Computed values

Q: What does r²SCAN give for Pt48Ta8Y8O (I4mm, #107) (spin-restricted)?
A: The volume is 16.4 Å³ per atom.

Q: What does r2SCAN+rVV10 give for IrBe8Cd31Te40 (P1, #1)?
A: The volume is 31.5 Å³ per atom.

Q: What does r²SCAN give for caesium dithionate (P63mc, #186)?
A: The volume is 20.4 Å³ per atom.
When it is measured, the volume is 20.19 Å³/atom (diffraction).

Task: estimate the r²SCAN result for Pd3Rb2S4 (Fddd, #70).
Answer: volume 25.0 Å³ per atom

Q: What does r²SCAN give for Al6Co (Cmcm, #63)?
A: The volume is 14.7 Å³ per atom.

Q: What does r2SCANh give for Pt8Sr8PoTe7O48 (P312, #149)?
A: The volume is 14.2 Å³ per atom.

Q: What does r²SCAN give for CoFe14Tc (Cmmm, #65)?
A: The volume is 11.8 Å³ per atom.

Task: estimate the r²SCAN result for Mo3Zn2O8 (P63mc, #186).
Answer: volume 11.0 Å³ per atom
In experiments on Mo3Zn2O8 (P63mc), the volume is 10.94 Å³/atom (diffraction).

Task: estimate the HSE06 result for Al2BeSiN4 (I-42m, #121).
Answer: volume 9.4 Å³ per atom

Q: What does r2SCAN+rVV10 give for HgAg2GeTe3S (P1, #1)?
A: The volume is 28.7 Å³ per atom.

Q: What does r²SCAN give for NiLuP (P63/mmc, #194)?
A: The volume is 15.9 Å³ per atom.

Q: What does r²SCAN give for Ni4La2GeSb3 (P4mm, #99)?
A: The volume is 19.5 Å³ per atom.

Q: What does r²SCAN give for Sc3ReSi3 (P21/c)?
A: The volume is 17.2 Å³ per atom.

Q: What does r²SCAN give for TiTaRe2 (Fm-3m)?
A: The volume is 15.6 Å³ per atom.

Q: What does r²SCAN give for IrNi3Ge2 (Pmc21, #26)?
A: The volume is 12.4 Å³ per atom.

Task: estimate the r²SCAN result for NdKGeS4 (P21, #4).
Answer: volume 26.6 Å³ per atom